Simulation summary

When A15 Mo3Si (space group Pm-3n) is calculated with PBE, the formation energy from the elements is -0.3 eV/atom. Experimentally, it has a formation enthalpy of -125.2 kJ/mol (single crystal, 298 K). When low-temperature GeS<sub>2</sub> (space group Fdd2, #43) is calculated with r²SCAN-L, the formation energy from the elements is -0.4 eV/atom. When GeS2 (P21/c) is measured, the formation enthalpy is -125 kJ/mol (at 298 K, by fluorine bomb calorimetry). When β-K2SO4-type Ba<sub>2</sub>SiO<sub>4</sub> is calculated with vdW-DF2, the formation energy from the elements is -3.3 eV/atom. Measurements on it find a formation enthalpy of -544.8 kcal/mol, or -3.375 eV/atom. When beta-FeB (space group Pnma) is calculated with optB86b-vdW, the bulk modulus is 296 GPa. As measured, FeB (Pnma) has a bulk modulus of 248 GPa (powder, X-ray diffraction in a diamond anvil cell to 24 GPa). When Ti2Ga (space group P63/mmc) is calculated with revPBE+D3, the spin magnetic moment μ<sub>S</sub> on the titanium atom is 0.00 μB. We ran vdW-DF2 on A15 V<sub>3</sub>Si and found that its formation energy from the elements is -0.3 eV/atom. Experimentally, it has a formation enthalpy of -0.3905 eV/atom (cubic). We ran optB86b-vdW on NaV2O4 (space group C2/c) and found that its P-wave velocity is 6.26 km s⁻¹, its transverse sound speed c<sub>T</sub> is 3.33 km s⁻¹ and its Debye temp. is 466 K. We ran revPBE on GdB<sub>6</sub> (space group Pm-3m, #221) and found that its spin magnetic moment μ<sub>S</sub> on the gadolinium atom is 6.78 μB. Measurements on it find an ordered moment of 6.9 μB (for Gd, by neutron diffraction).